compound; symmetry; system; method; volume [Å³ per atom]; experiment
Ba₃Fe₄O₉; Cm; -; r²SCAN+U; 17.9; -
EuAuSi; P-6m2; -; r²SCAN; 23.0; -
Ag₂AlCrO₄; R-3m; -; r²SCAN; 11.4; -
LiTaMoO₆; Cm; -; r²SCAN; 12.4; -
Mn₂CrCl₆; C2/m; -; r²SCAN+U; 24.1; -
Sr₂MgP₂; Ibam; -; LAK; 26.7; -
BeCO₃; C222₁; -; r²SCAN0; 7.3; -
dolomite-type BaTi(BO₃)₂; R-3; -; GGA-PBE; 12.4; volume = 11.92 Å³/atom (diffraction)
Mn₃CrTe₄; P6₃/mmc; -; r²SCAN+rVV10; 23.8; -
PmPaO₄; I4₁/amd; -; r²SCAN; 13.5; -
NbTe₂I₂; P-1; no spin; r²SCAN+rVV10; 33.5; -
Pm2O3; C2/m; -; r²SCAN; 15.3; -
BiVO₄; P2₁/m; no spin; GGA-PBE; 14.0; BiVO4 (Pbcn): volume = 13.51 Å³/atom (diffraction)
Sc2MgAl; Cmcm; -; r²SCAN; 20.9; -
KLi₂CuO₂; I4mm; -; r²SCAN; 13.0; -
CdGeN₂; I-42d; -; HSEsol; 12.7; -
LiFeZnP2; P-4m2; -; r²SCAN; 16.6; -
Ni₁₀H; P4/m; -; r²SCAN; 9.8; -
ScNi2B2; C2/c; -; r²SCAN; 11.0; -
Zr₃V₂GaAl₃; P6₃/mcm; -; r²SCAN; 17.9; -
CrV2O4; P4122; -; r²SCAN+U; 10.7; -
RbLiBeF₄; Pna2₁; -; PBE0; 14.6; -
Ba₂V₃O₉·H₂O; Cm; -; r²SCAN+U; 13.7; -
ZrCuGe; Pnma; -; GGA-PBE; 16.4; -